Calculated properties

Calculations on Ni3Ag2Bi (P-6m2) (on the lattice of Ni3In2Bi) with SevenNet-0 (machine-learned potential) (remark: without LO-TO splitting) yield a highest optical phonon frequency at Γ of 188 cm^-1.

Calculations on LaIr₂ (Fd-3m, #227) (in the unit cell of NdIr₂) with PBEsol (remark: without LO-TO splitting) yield a highest optical phonon frequency at Γ of 225 cm^-1.

With PBEsol, we obtain for antiperovskite Ca₃SnO (Pm-3m, #221) (uniaxial strain ∥ [111]: -3%) (remark: without LO-TO splitting) a highest optical phonon frequency at Γ of 315 cm^-1.

Calculations on PdAgZn (I4mm, #107) with HSE06 (remark: doubtful: it relaxed to a cell whose proportions differ from the given one's by over 8%; without LO-TO splitting) yield a highest optical phonon frequency at Γ of 179 cm^-1.

Calculations on platinum dioxide (P6₃mc, #186) (-2% (0001) biaxial strain) with rev-vdW-DF2 (remark: without LO-TO splitting) yield a highest optical phonon frequency at Γ of 596 cm^-1. In the lab, unstrained PtO2 (α, P-3m1) shows a highest zone-centre phonon of 560 cm⁻¹ (Eg, highest of Raman-active modes only, Raman scattering).

Calculations on TiCr₂ (Fd-3m, #227) (uniaxial strain ∥ [111]: -0.5%) with r²SCAN (remark: without LO-TO splitting) yield a highest optical phonon frequency at Γ of 412 cm^-1.

With PET-OMAD-S (machine-learned potential), we obtain for MgV₄GaC₂ (P-6m2, #187) (remark: without LO-TO splitting) a highest optical phonon frequency at Γ of 711 cm^-1.

With EAM (force field), we obtain for Ta₂TiCo₉ (P-3m1, #164) (-3% (0001) biaxial strain) (remark: without LO-TO splitting) a highest optical phonon frequency at Γ of 388 cm^-1.

Calculations on CdBe2S2Se (Imm2) (+1.6% uniaxial strain along [100]) with PBEsol (remark: without LO-TO splitting) yield a highest optical phonon frequency at Γ of 559 cm^-1.

Calculations on InAl4SbAs4 (R3m) with LDA (remark: without LO-TO splitting) yield a highest optical phonon frequency at Γ of 380 cm^-1.

With r²SCAN, we obtain for Zn2GeO4 (Imma) (on the lattice of Zn2ZrO4) (remark: without LO-TO splitting) a highest optical phonon frequency at Γ of 597 cm^-1. When unstrained Zn2GeO4 (R-3) is measured, the highest zone-centre phonon is 802 cm⁻¹ (micro-Raman).

With GFN1-xTB (tight binding), we obtain for GaAl₂As₃ (P31m, #157) (remark: without LO-TO splitting) a highest optical phonon frequency at Γ of 342 cm^-1.

Calculations on Ti₅Ru (Cmmm, #65) (uniaxial strain ∥ [100]: +2%) with r²SCAN (remark: without LO-TO splitting) yield a highest optical phonon frequency at Γ of 256 cm^-1.

Calculations on In₄P₂BiSb (P3m1, #156) with HSE06 (remark: without LO-TO splitting) yield a highest optical phonon frequency at Γ of 312 cm^-1.

With PBEsol, we obtain for ordered SnS₀.₂₅Te₀.₇₅ (R-3m, #166) (ε = +2% along [11-20], all other strain components zero) (remark: without LO-TO splitting) a highest optical phonon frequency at Γ of 180 cm^-1.

With r²SCAN, we obtain for zinc telluride (P6₄22, #181) (+2.25% shear deformation between [0001] and [1-100]) (remark: without LO-TO splitting) a highest optical phonon frequency at Γ of 194 cm^-1. In the lab, unstrained ZnTe (zinc blende, F-43m) shows a highest zone-centre phonon of 177 cm⁻¹ (single crystal, 300 K, off-resonance Raman).

Calculations on KMg4SbBi2 (P4/mmm) with HSE06 (remark: without LO-TO splitting) yield a highest optical phonon frequency at Γ of 269 cm^-1.

With PET-OMat-S (machine-learned potential), we obtain for ReSTe (F-43m) (remark: without LO-TO splitting) a highest optical phonon frequency at Γ of 436 cm^-1.

Calculations on 1T-NbSe2 (P-3m1) with GFN1-xTB (tight binding) (remark: without LO-TO splitting) yield a highest optical phonon frequency at Γ of 273 cm^-1.

With PBEsol, we obtain for B2 TiRh (remark: without LO-TO splitting) a highest optical phonon frequency at Γ of 193 cm^-1.

With PET-OMAD-S (machine-learned potential), we obtain for PbZnSe₂ (Cm, #8) (in the unit cell of CdZnSe₂) (remark: without LO-TO splitting) a highest optical phonon frequency at Γ of 263 cm^-1.

Calculations on AgNCO (Cmcm) (+1.6% biaxial strain in the (010) plane, other dimensions held) with HSE06+D3 (remark: doubtful: it relaxed to a cell whose proportions differ from the given one's by over 8%; without LO-TO splitting) yield a highest optical phonon frequency at Γ of 2282 cm^-1.

With MACE-MPA-0 (machine-learned potential), we obtain for TaNbCN (Imm2, #44) (remark: without LO-TO splitting) a highest optical phonon frequency at Γ of 517 cm^-1.

Calculations on Ru₃Co₂Al₅ (P2/m, #10) with MACE-MPA-0 (machine-learned potential) (remark: without LO-TO splitting) yield a highest optical phonon frequency at Γ of 370 cm^-1.